compound & symmetry & measured & theory & remark & net magnetic moment μ [μ_B/atom] \\
\hline
Rb3K(TeO3)2 & P-3m1 & - & DFT-r2SCAN & - & 0.00 \\
Ag$_{24}$CuP$_{23}$S$_{24}$ & Cm, #8 & - & DFT-r2SCAN & - & 0.00 \\
NH$_{4}$PbBr$_{3}$ & Pnma, #62 & - & r2SCAN+rVV10 & - & 0.00 \\
Ti$_{3}$GeO$_{8}$ & Cmmm, #65 & - & r2SCAN+rVV10 & - & 0.00 \\
CuZn2GaS4 & I-42m & - & r2SCAN+rVV10 & - & 0.00 \\
MgCdTe$_{2}$ & I$\bar{4}$2d, #122 & - & r2SCAN+rVV10 & - & 0.00 \\
FeRh$_{6}$B$_{3}$ & Cm, #8 & FeRh6B3 (alloy, P63mc): saturation moment per atom 0.36 μB (magnetisation measurement) & DFT-r2SCAN & - & 0.49 \\
Ti$_{2}$Pd$_{9}$Tl & P4/mmm, #123 & - & DFT-r2SCAN & - & 0.00 \\
Ta$_{24}$W$_{7}$Mo & Fm$\bar{3}$m, #225 & - & DFT-r2SCAN & - & 0.00 \\
Sm$_{3}$TaO$_{7}$ & C222$_{1}$, #20 & - & DFT-r2SCAN & 4f moments left out & 0.00 \\
Mg$_{5}$SeS$_{4}$ & R$\bar{3}$m, #166 & - & DFT-HSE06 & - & 0.00 \\
potassium pentasulfide & P2$_{1}$2$_{1}$2$_{1}$, #19 & - & r2SCAN+rVV10 & - & 0.00 \\
BaCuTeF & P4/nmm, #129 & - & DFT-r2SCAN & - & 0.00 \\
CaCuSn$_{3}$ & Cmmm, #65 & - & r2SCAN+rVV10 & - & 0.00 \\
antiperovskite Ti$_{3}$InC & Pm$\bar{3}$m, #221 & - & DFT-r2SCAN & - & 0.00 \\
Sc2NiSi3 & Amm2 & - & DFT-r2SCAN & - & 0.00 \\
RbMo3S3 & P63/m & - & DFT-PBEsol & - & 0.00 \\
FeCo$_{5}$Ge$_{3}$ & P6$_{3}$/mcm, #193 & - & DFT-r2SCAN & - & 0.50 \\
YCu5Si3 & Cmcm & - & DFT-r2SCAN & - & 0.00 \\
WPd$_{3}$ & Pmmm, #47 & - & DFT-r2SCAN & - & 0.00 \\
KPd$_{2}$Se$_{3}$ & P$\bar{3}$m1, #164 & - & DFT-r2SCAN & - & 0.00 \\
CrMnCoSi & F$\bar{4}$3m, #216 & - & DFT-r2SCAN & - & 0.50 \\
LaBi$_{3}$Ni$_{4}$O$_{12}$ & P1, #1 & - & r2SCAN+U+rVV10 & - & 0.00 \\
La4WSi5O18 & P1 & - & DFT-r2SCAN & - & 0.00 \\
Cu$_{16}$HgCd$_{7}$Si$_{8}$S$_{32}$ & Cm, #8 & - & DFT-HSE06 & - & 0.00 \\
GdGa & Cmcm & - & DFT-r2SCAN & - & 3.83 \\
CaMnTeO$_{6}$ & P312, #149 & - & DFT-HSE06 & - & 0.00 \\
AgCdInS$_{3}$ & C222$_{1}$, #20 & - & r2SCAN+rVV10 & - & 0.00 \\
wurtzite BP & P63mc & - & DFT-HSE06 & - & 0.00 \\
K$_{2}$CeTe$_{3}$O$_{12}$ & R$\bar{3}$m, #166 & - & DFT-r2SCAN & - & 0.00 \\
ScCrC2 & P63/mmc & - & r2SCAN+rVV10 & - & 0.00 \\
Sr3GeO5 & I4cm & - & DFT-r2SCAN & - & 0.00 \\